First-principles data

3C-AlN / LDA / volume: 10 Å³ per atom; vs experiment: AlN (P63mc): volume = 10.43 Å³/atom (diffraction)
La₃FeBi [R3m, no. 160], (0001) biaxial strain, ε = +2% / MACE-MPA-0 (machine-learned potential) / volume: 31 Å³ per atom
Sc₂YAl₂N₅ [R3m, no. 160] / r²SCAN0 / volume: 11 Å³ per atom
Cs2K2CdP2 [R-3m] / SCAN / volume: 41 Å³ per atom
Ta₄CuNi₂ [Cmmm, no. 65] / EAM (force field) / volume: 15 Å³ per atom
Hg₄ZnS₄Se [R3m, no. 160] / r²SCAN+rVV10 / volume: 25 Å³ per atom
Ga₃P₂Sb [Cm, no. 8] / PET-OMAD-S (machine-learned potential) / volume: 23 Å³ per atom
Na3TaSe4 [I-42m] / r²SCAN+D3(BJ)-ATM / volume: 31 Å³ per atom